| crystal | symmetry | case | expt. | method | remark | result |
|---|---|---|---|---|---|---|
| Ga2AlAs3 | Imm2 | (001) biaxial strain, ε = +1.5% | - | GLLB-SC | - | hole mass (harmonic mean over directions) 0.155 m_e |
| Ru7Co | Amm2 | +1% [001] uniaxial strain | - | PET-OMat-S (machine-learned potential) | - | energy relative to the unstrained cell 1.801 meV/atom; uniaxial stress, positive in tension 4.191 GPa |
| VWN2Se2 | P4/mmm | (001) biaxial strain, ε = +3% | - | DFT-PBE | - | largest spin moment on one atom 1.097 μB |
| Sr2ZrSnO6 | P4/m | (110) biaxial strain, ε = +1% | - | HSE06@PBE | - | theoretical band gap 5.04 eV |
| In6NP3Sb2 | P3m1 | -2.4% uniaxial strain along [1-100], other dimensions held | - | DFT-PBE | doubtful: the k-mesh, or the interpolation on it, may be too coarse | density of states within about 0.4 eV of the Fermi level 0.098 states/eV per atom |
| Al3AsSb2 | P3m1 | - | - | r2SCAN+D3(BJ)-ATM | - | transverse speed of sound in a polycrystal 2.912 km/s; elastic Debye temperature 321.8 K |
| Co2PAs | P-6m2 | - | - | PET-OMat-S (machine-learned potential) | - | bulk modulus 179 GPa |
| MnP-type NiSi | Pnma | -3% biaxial strain in the (001) plane, other dimensions held | - | DFT (LDA) | doubtful | energy relative to the unstrained cell 34.40 meV/atom |
| BaPd2CSe | P4mm | - | - | DFT-PBE | doubtful: it includes the strain energy of another functional's geometry | formation energy -0.15 eV/atom |
| ScGe2InTe5 | P3m1 | - | - | LDA (VWN) | doubtful | density of states within about 0.2 eV of the Fermi level 0.153 states/eV per atom |
| Ir3HgN | Pm-3m | - | - | PET-OMat-S (machine-learned potential) | without LO-TO splitting | highest zone-center phonon frequency 198 cm-1 |
| anti-CdCl2-type Cs2O | R-3m | +1.2% biaxial strain in the (0001) plane | - | DFT-r2SCAN | - | strain normal to the (0001) plane -1.544 % |
| Li2NbBiO6 | R3 | -3% biaxial strain in the (0001) plane | - | PBE0@PBE | - | theoretical band gap 3.69 eV |
| PdAg2Cu3Sn2 | Pm | - | - | DFT-PBE | - | shortest distance from Pd to its first shell of neighbours 2.797 Å; longest distance from Pd to its first shell of neighbours 3.066 Å |
| Ni2AsBi | P-6m2 | (0001) biaxial strain, ε = -0.75% | - | DFT-PBEsol | - | lattice constant a 3.784 Å; lattice constant c 5.263 Å; density 10.21 g/cm³; mean distance to the nearest neighbour 2.466 Å; shortest distance from As to its first shell of neighbours 2.487 Å; longest distance from As to its first shell of neighbours 2.487 Å |
| Sn | Pm-3m | - | Sn (I41/amd): shear modulus 18.4 GPa (cast), Poisson's ratio 0.36; Sn (body-centred tetragonal, I41/amd): Young's modulus 55 GPa | DFT-PBEsol | - | shear modulus (Hill average) 13.45 GPa; Young's modulus (Hill average) 37.30 GPa; elastic constant C11 128.0 GPa; elastic constant C12 17.99 GPa; elastic constant C44 2.20 GPa; Poisson's ratio (Hill average) 0.386 |
| 6R-tantalum disulfide | - | R3m (form 2) before relaxation | - | optB88-vdW | - | density of states within about 0.2 eV of the Fermi level 0.555 states/eV per atom |
| layered α-lithium aluminate | - | (0001) biaxial strain, ε = -0.5% | unstrained LiAlO2 (P41212): volume 10.43 Å³/atom (345 K, diffraction) | PET-OMat-S (machine-learned potential) | - | volume 8.2 Å³/atom |
| Ti7NiSi8 | Pm | under biaxial strain of -2.25% in the (001) plane, other dimensions fixed | - | DFT-PBEsol | - | mean distance to the nearest neighbour 2.411 Å; shortest distance from Ni to its first shell of neighbours 2.261 Å; longest distance from Ni to its first shell of neighbours 2.444 Å |
| BiSbS3 | R3m | - | - | PBE+D3(BJ) | - | lowest optical phonon at the zone centre (negative if imaginary) 49.31 cm⁻¹ |
| BaInSb | I41md | - | - | DFT-PBEsol | - | formation energy -0.61 eV/atom |
| ZrSi3O8 | R3m | at the lattice parameters of GeSi3O8 | - | DFT-HSE06 | - | theoretical smallest direct gap 6.133 eV |
| beta-Si3N4 | P63/m | started as P63 | - | SCAN | doubtful: it includes the strain energy of another functional's geometry | energy relative to the P63/m structure 0.08 meV/atom |
| SrBeTiPb2 | P4/nmm | -1.5% biaxial strain in the (001) plane | - | MS2 | - | theoretical band gap 0.00 eV |